Simulation summary

DFT-PBEsol gives monoclinic TaW2Mo2 in C2/m (-0.8% equibiaxial strain in (001)) a density of states within about 0.2 eV of the Fermi level of 0.436 states/eV per atom, an energy relative to the unstrained cell of 2.983 meV/atom and a mean in-plane stress, positive in tension of -3.712 GPa.
DFT-PBEsol gives alpha-magnesium a density of states within about 0.2 eV of the Fermi level of 0.426 states/eV per atom, a mean Fermi velocity of 9.189 10⁵ m/s, a Drude plasma energy (mean over directions) of 7.706 eV, a Drude plasma energy (in the basal plane) of 7.520 eV, a Drude plasma energy (along c) of 8.065 eV and a resistivity times mean free path, ρλ (mean over directions) of 9.510 10⁻¹⁶ Ω m².
DFT-PBE gives KCaWNbO6 in F-43m (at 2.5 GPa) a density of states within about 0.2 eV of the Fermi level of 0.239 states/eV per atom.
DFT-PBE gives monoclinic NbW3CN3 in Cm (+3% equibiaxial strain in (001)) a density of states within about 0.2 eV of the Fermi level of 0.396 states/eV per atom, an energy relative to the unstrained cell of 43.53 meV/atom and a mean in-plane stress, positive in tension of 21.66 GPa.
DFT-PBEsol predicts that orthorhombic Pd2NiZn in Pmm2 has a density of states within about 0.2 eV of the Fermi level of 0.960 states/eV per atom, a mean Fermi velocity of 2.656 10⁵ m/s, a spin polarisation near the Fermi level of -37.11 % and a largest spin moment on one atom of 0.335 μB.
AM05 gives orthorhombic SnGeSi in Imm2 ([100] axis strained uniaxially by +3%) (remark: doubtful) a density of states within about 0.2 eV of the Fermi level of 0.059 states/eV per atom.
DFT-r2SCAN gives cubic Mn4N (tetramanganese nitride) in Pm-3m a density of states within about 0.2 eV of the Fermi level of 0.843 states/eV per atom, a spin polarisation near the Fermi level of -65.58 % and a largest spin moment on one atom of 3.900 μB. When Mn4N (Pm-3m) is measured, the ordered moment is 3.85 μB (ε, for Mn, 77 K, corner site Mn I (0,0,0), neutron diffraction).
TPSS gives orthorhombic YAlPb in Cmcm a density of states within about 0.2 eV of the Fermi level of 0.398 states/eV per atom.
DFT (LDA) predicts that tetragonal Zr2CB in P4/mmm has a density of states within about 0.2 eV of the Fermi level of 0.353 states/eV per atom and a mean Fermi velocity of 6.833 10⁵ m/s.
DFT (LDA) predicts that tetragonal CaOsO3 in I4/mcm has a density of states within about 0.2 eV of the Fermi level of 0.551 states/eV per atom.
r2SCAN+rVV10 predicts that monoclinic Pd3IrPt2Ge3 in Pm (+1.5% equibiaxial strain in (010)) has a density of states within about 0.2 eV of the Fermi level of 0.325 states/eV per atom.
DFT-r2SCAN predicts that hexagonal SbB3N4 in P-6m2 has a density of states within about 0.2 eV of the Fermi level of 0.285 states/eV per atom.
DFT-PBE gives orthorhombic MnO2 (manganese dioxide) in Pnnm a density of states within about 0.2 eV of the Fermi level of 0.176 states/eV per atom and a largest spin moment on one atom of 2.339 μB. In experiments on MnO2 (rutile, P42/mnm), the ordered moment is 2.34 μB (for Mn, neutron scattering).
DFT-PBEsol gives orthorhombic CoAgSn8 in C222 a density of states within about 0.2 eV of the Fermi level of 0.390 states/eV per atom.
DFT-PBE predicts that Hf5CN4 in R-3m (+3% biaxial strain in the (0001) plane) has a density of states within about 0.2 eV of the Fermi level of 0.306 states/eV per atom and a mean in-plane stress, positive in tension of 13.73 GPa.
rev-vdW-DF2 predicts that hexagonal TiMoTe4 in P-6m2 has a density of states within about 0.2 eV of the Fermi level of 0.321 states/eV per atom.